formula	symmetry	method	result	experimental value
AuCuLiSn	P$\bar{3}$m1	r2SCAN	magnetization M 0.00 μB per atom	-
F$_5$Fe	I4/m	r2SCAN+U	largest site-resolved magnetic moment 2.75 μB; saturation magnetisation μ_0M_s 0.55 T; abs(P(E$_F$)) 90 %; energy gain of the FM state over the most stable alternative spin configuration 5 meV per magnetic atom	-
Fe$_2$O$_2$S$_2$Sr	P$\bar{3}$m1	r2SCAN, by a search for non-collinear orders	net magnetic moment (non-collinear calculation) 0.00 μB per formula unit	-
chalcopyrite GeN$_2$Zn	-	HSE06, on the structure from r2SCAN+rVV10, of the electrons alone, at long wavelengths	HSE06 refractive index 2.282; HSE06-calculated refractive-index anisotropy Δn 0.009	GeN2Zn (alloy, P63mc): refractive index 2.35 (film, at 632.8 nm, rutile prism coupling)